Compound, Space group, Case, Functional, Remark, Result, observed
orthorhombic Pd5Al3, Pbam, "(010) biaxial strain, ε = +3%", DFT (PBEsol), -, "density of states within about 0.4 eV of the Fermi level 0.355 states/eV per atom; energy relative to the unstrained cell 19.28 meV/atom; mean in-plane stress, positive in tension 6.608 GPa", -
hexagonal Ta2NbC3, P-6m2, under uniaxial strain of -3% in the [0001] direction, WC, -, density of states within about 0.4 eV of the Fermi level 0.405 states/eV per atom, -
Sc2OSeTe, P1, -, DFT (PBE), -, density of states within about 0.4 eV of the Fermi level 0.139 states/eV per atom, -
orthorhombic La2TiNbO7, Ama2, -, DFT-LDA, doubtful, density of states within about 0.4 eV of the Fermi level 0.361 states/eV per atom; spin polarisation near the Fermi level 48.39 %, -
hexagonal Ta3FeS6, P6_322, under uniaxial strain of -1.5% in the [0001] direction, r2SCAN meta-GGA, -, density of states within about 0.4 eV of the Fermi level 0.228 states/eV per atom; spin polarisation near the Fermi level 20.30 %; largest spin moment on one atom 0.815 μB, -
hexagonal KCoNiIn9, P-6m2, "(10-10) biaxial strain, ε = +1.2%", DFT (PBEsol), "doubtful: the k-mesh, or the interpolation on it, may be too coarse", density of states within about 0.4 eV of the Fermi level 0.335 states/eV per atom, -
Si3C2Ge, P3m1, at 3 GPa, DFT (PBEsol), -, density of states within about 0.4 eV of the Fermi level 0.215 states/eV per atom, -
orthorhombic Nb3MoO8, C222, under uniaxial strain of +0.75% in the [001] direction, DFT (PBE), -, density of states within about 0.4 eV of the Fermi level 0.170 states/eV per atom, -
monoclinic SnSi11, Cm, keeping the GeSi11 lattice, DFT (PBEsol), -, density of states within about 0.4 eV of the Fermi level 0.064 states/eV per atom, -
monoclinic RuCoCu4Al6, P2/m, under 1.5 GPa pressure, PW91, -, density of states within about 0.4 eV of the Fermi level 0.439 states/eV per atom, -
rhombohedral TaRe3S4Te4, R3m, -, r2SCAN meta-GGA, -, density of states within about 0.4 eV of the Fermi level 0.387 states/eV per atom, -
Fe2P, Pnma, -, vdW-DF-C09, -, density of states within about 0.4 eV of the Fermi level 0.964 states/eV per atom; spin polarisation near the Fermi level -4.08 %; largest spin moment on one atom 1.357 μB, "Fe2P (P-62m): ordered moment 2.2 μB (for Fe, the largest, at the site with five P neighbours, by neutron diffraction)"
trigonal C5Si7, P3m1, under 4.5 GPa pressure, vdW-DF, "doubtful: the k-mesh, or the interpolation on it, may be too coarse", density of states within about 0.4 eV of the Fermi level 0.205 states/eV per atom, -
NbMo5N6, C2/m, -, vdW-DF, -, density of states within about 0.4 eV of the Fermi level 0.452 states/eV per atom, -
rhombohedral Sc2Fe17C3, R-3m, -, revPBE, -, density of states within about 0.4 eV of the Fermi level 0.997 states/eV per atom; spin polarisation near the Fermi level -6.33 %; largest spin moment on one atom 2.401 μB, -
orthorhombic MgNi2P, Pnma, -, DFT (PBE), -, density of states within about 0.4 eV of the Fermi level 0.387 states/eV per atom, -
violarite (FeNi2S4), -, "(110) biaxial strain, ε = -1%", DFT (PBEsol), -, "density of states within about 0.4 eV of the Fermi level 0.535 states/eV per atom; energy relative to the unstrained cell 1.987 meV/atom; mean in-plane stress, positive in tension -2.097 GPa", -
hexagonal Mg2Co, P6_222, -, DFT (PBEsol), -, density of states within about 0.4 eV of the Fermi level 0.651 states/eV per atom; spin polarisation near the Fermi level -32.59 %; largest spin moment on one atom 1.088 μB, -
orthorhombic RuPtCu2Al8, C222, -, TPSS, -, density of states within about 0.4 eV of the Fermi level 0.424 states/eV per atom, -
monoclinic Sn2CGe, Cm, -, optB88-vdW, -, density of states within about 0.4 eV of the Fermi level 0.106 states/eV per atom, -
monoclinic TaSn3Se5Te3, Pm, -, vdW-DF-cx, -, density of states within about 0.4 eV of the Fermi level 0.450 states/eV per atom, -
layered perovskite Sr2MoO4, I4/mmm, -, DFT (PBEsol), -, density of states within about 0.4 eV of the Fermi level 0.349 states/eV per atom, -
orthorhombic Y3Ga8, Immm, keeping the Ca3Ga8 lattice, r2SCAN+rVV10, -, density of states within about 0.4 eV of the Fermi level 0.286 states/eV per atom, -
monoclinic Mg2HgIn2Pb, Pm, -, r2SCAN meta-GGA, -, density of states within about 0.4 eV of the Fermi level 0.380 states/eV per atom, -
rhombohedral CuCo2O4, R3m, under uniaxial strain of +2% in the [0001] direction, DFT (PBEsol), -, "density of states within about 0.4 eV of the Fermi level 0.657 states/eV per atom; spin polarisation near the Fermi level -5.78 %; largest spin moment on one atom 2.288 μB; energy relative to the unstrained cell 2.195 meV/atom; uniaxial stress, positive in tension 4.181 GPa", -
tetragonal Sr5Si3, I4/mcm, "(001) biaxial strain, ε = +1%", DFT (PBE), doubtful, density of states within about 0.4 eV of the Fermi level 0.486 states/eV per atom, -
trigonal Ti2V3MoN6, P3m1, under 10 GPa pressure, DFT (PBE), -, density of states within about 0.4 eV of the Fermi level 0.660 states/eV per atom, -
orthorhombic AuInSn, Amm2, under uniaxial strain of -1% in the [001] direction, r2SCAN meta-GGA, -, "density of states within about 0.4 eV of the Fermi level 0.353 states/eV per atom; energy relative to the unstrained cell 0.539 meV/atom; uniaxial stress, positive in tension -0.510 GPa", -
orthorhombic AgF2, -, under uniaxial strain of -1% in the [100] direction, LAK, -, density of states within about 0.4 eV of the Fermi level 0.519 states/eV per atom, -
tetragonal Pd3P, I-4, -, DFT (PBEsol), -, density of states within about 0.4 eV of the Fermi level 0.404 states/eV per atom, -
trigonal TaTi3Te8, P-3m1, -, DFT-LDA, -, density of states within about 0.4 eV of the Fermi level 0.537 states/eV per atom, -
tetragonal RuCuAl4, P4/nmm, "(001) biaxial strain, ε = -1%", DFT (PBEsol), -, density of states within about 0.4 eV of the Fermi level 0.423 states/eV per atom, -